PBE run on α-Li₂O, biaxially strained by -1.6% in the (111) plane finished: strain energy per atom = 2.393 meV atom⁻¹, average in-plane stress (tensile positive) = -2.979 GPa
vdW-DF run on MgH2 (Fm-3m) finished: density of states within about 0.2 eV of the Fermi energy = 0.046 states/eV per atom, E − E_rutile = 134.8 meV atom⁻¹
SCAN run on Ba2ZrHfO6 (Fm-3m), on the lattice of Ba2ZrTiO6 finished: calculated direct band gap = 4.040 eV
PBE run on AlTi₄N₃ (#194), -1.2% [112̄0] uniaxial strain finished: strain energy per atom = 1.787 meV atom⁻¹, uniaxial stress (tension positive) = -4.122 GPa
WC run on Pb₂SiSe₄ (#14), uniaxially strained by +3% along [001], zero transverse strain finished: calculated band gap = 1.76 eV
LDA run on CaGe₂ (#164) finished: elastic-constant Debye temperature T_D = 292.4 K
HSE06@PBE run on laffittite (HgAgAsS₃), biaxially strained by +1% in the (001) plane, cell otherwise fixed finished: calculated band gap = 2.01 eV; vs experiment: unstrained HgAgAsS3 (Cc): optical gap = 1.9 eV (at an unstated temperature)
r2SCAN run on CrZnTe2 (R-3m) (remark: not the ground state) finished: density of states within about 0.2 eV of the Fermi energy = 0.392 states/eV per atom, average Fermi velocity = 4.618 10⁵ m/s, spin polarization near E_F = 33.80 %, maximum local spin moment = 3.316 μ_B
LDA run on ZrHf₃O₈ (#111) finished: calculated direct band gap = 4.385 eV
MACE-MPA-0 (machine-learned potential) run on Zr₂SrBaO₆ (#25) (remark: without LO-TO splitting) finished: highest optical phonon frequency at Γ = 746 1/cm
r2SCAN+D3(BJ) run on MoSeS (#164), -1.5% [112̄0] uniaxial strain finished: strain energy per atom = 2.867 meV atom⁻¹, uniaxial stress (tension positive) = -3.123 GPa
MACE-MPA-0+D3(BJ) (machine-learned potential) run on NbLuO₄ (#13), biaxially strained by +1.5% in the (001) plane finished: average volume per atom = 12.0 A^3/atom